Ta₂Mg₃CaN₆ [P1] (same cell size and shape as CaMg₃As₂N₆) was studied in DFT-r2SCAN, where its lowest optical phonon frequency at Γ (imaginary shown as negative) equals 138.2 cm-1, its average electronic part of the relative permittivity equals 5.026 and its direction-averaged n(0) equals 2.242.
Within DFT-PBEsol, Al₃GaIn₂Sb₆ [P31m] is found to have a computed energy gap of 0.42 eV.
Ga₅In₂P₃As₄ [R3m] was studied in DFT-HSE06, where its computed energy gap equals 1.38 eV.
Hg₄ZnBeSe₄Te₂ [Cm] (at 4 GPa) was studied in CHGNet 0.3.0 (machine-learned potential), where its V/N equals 25.5 Å^3/atom.
RbB₂NbO₆ [R3̄] (same cell size and shape as KB₂NbO₆) was studied in r²SCAN+D3(BJ)-ATM (remark: without LO-TO splitting), where its top zone-centre optical mode equals 1265 cm-1.
Within DFT-PBEsol, SnGe12Si3 [P3m1] (+3% biaxial strain in the (0001) plane) is found to have a computed energy gap of 0.00 eV.
Within DFT-r2SCAN, Nb2Co5Rh [I4/mmm] is found to have a D_calc of 9.916 g/cm³, an average nearest-neighbor distance of 2.581 Å, an a-axis length of 5.184 Å, a c lattice constant of 7.270 Å, a mean interatomic distance between rhodium and its 12 nearest neighbouring atoms of 2.585 Å and a mean interatomic distance between cobalt and its 12 nearest neighbouring atoms of 2.585 Å.
Within DFT-PBEsol, ZrMnO₃ [R3̄] is found to have a V/N of 11.9 Å^3/atom.
Within SevenNet-0 (machine-learned potential), AuCuPd₂V₆ [Amm2] (-1% uniaxial strain parallel to [001]) (remark: without LO-TO splitting) is found to have a top zone-centre optical mode of 328 cm-1.
Within DFT-PBEsol, Al₂Ga₂ScN₅ [R3m] ((0001) biaxial strain, ε∥ = +1%, ε⊥ = 0) is found to have a lowest optical phonon frequency at Γ (imaginary shown as negative) of 67.10 cm-1.
Sn₂Hf₂Se₅S₃ [Cm] was studied in PBEsol0, where its computed energy gap equals 1.99 eV.
TiTaNb₂Si₂ [Immm] was studied in DFT-r2SCAN, where its D_calc equals 8.067 g/cm³, its average nearest-neighbor distance equals 2.636 Å, its mean interatomic distance between titanium and its 8 nearest neighbouring atoms equals 2.630 Å and its mean interatomic distance between tantalum and its 8 nearest neighbouring atoms equals 2.652 Å.
Rb₄H₃I [Pm3̄m] was studied in DFT (LDA), where its B0 equals 14 GPa.
Within DFT-PBEsol, Zn₄CdTe₅ [P3m1] ((0001) biaxial strain, ε = -2%) is found to have a lowest optical phonon frequency at Γ (imaginary shown as negative) of 14.94 cm-1.
Ti₃Sr₂BaO₉ [P4/mmm] was studied in mBEEF (remark: doubtful: it includes the strain energy of another functional's geometry), where its E_form equals -3.42 eV/atom.
stannite Cu2ZnGeSe4 [I-42m] (-1% biaxial strain in the (001) plane) was studied in HISS, where its V/N equals 21.6 Å^3/atom. Measurements on unstrained Cu2ZnGeSe4 (I-42m) find a volume of 21.73 Å³/atom (diffraction).
Within DFT-r2SCAN, Ga₂Ir₂Gd [I4/mmm] (+2% uniaxial strain parallel to [001]) is found to have a computed energy gap of 0.00 eV.
Within DFT-HSE06, InAlPAs [R3m] (-0.5% biaxial strain in the (0001) plane) is found to have a computed min. direct gap of 2.093 eV.
Al₂CuZnNi₄ [Cmmm] was studied in DFT-r2SCAN, where its B0 equals 180 GPa.
YMnSi [P4/nmm] was studied in r²SCAN+D3(BJ), where its net magnetic moment μ equals 0.66 μB/atom.
full-Heusler AlFe₂Nb ((110) biaxial strain, ε = -2%) was studied in LC-ωPBE, where its V/N equals 11.8 Å^3/atom.
Within DFT-HSE06, PtMo₃Nb₂Ta₂ [Pmmm] is found to have an E_form of -0.33 eV/atom.
Within DFT-r2SCAN, GaAlIn₂P₂Sb₂ [Cm] ((010) biaxial strain, ε∥ = -2.4%, ε⊥ = 0) (remark: without LO-TO splitting) is found to have a top zone-centre optical mode of 391 cm-1.
Ga4AlP3Sb2 [R3m] was studied in MS1, where its V/N equals 23.8 Å^3/atom.
Within HSE06+D3(BJ), AlPSiS [P3m1] is found to have a computed min. direct gap of 2.691 eV and a reciprocal of the direction-averaged inverse hole effective mass of 0.445 mₑ.
In3GaSb4 [Amm2] was studied in DFT-PBEsol, where its V/N equals 33.1 Å^3/atom.
Te4As3PI4 [P3m1] (+2.4% uniaxial strain along [1-100]) was studied in HSE06+D3(BJ), where its computed energy gap equals 1.28 eV.
Within DFT-HSE06, Al₇Cu [Pmmm] is found to have an E_form of -0.02 eV/atom.
Within r²SCAN+SOC, In₃Al₂P₄Sb [R3m] is found to have a V/N of 25.2 Å^3/atom.
Within DFT (LDA), Li₉NSe₃ [Pm3̄m] (remark: doubtful: it includes the strain energy of another functional's geometry) is found to have an E_form of -1.15 eV/atom.
Within DFT (LDA), Rb2CuAgZn2Se4 [C2/m] (remark: doubtful: it includes the strain energy of another functional's geometry) is found to have an E_mix (ref. RbAgZnSe₂ and RbCuZnSe₂, both Cmme) of -0.727 meV/atom.
Within DFT-PBEsol, Y₂SiTe [I4₁/amd] (remark: doubtful) is found to have a basal-plane ρe-ph at 300 K of 36.33 micro-ohm cm, a c-axis electron-phonon resistivity at 300 K of 32.63 micro-ohm cm, a λ of 0.125 and a conduction-electron mean free path at 300 K of 17.24 nm.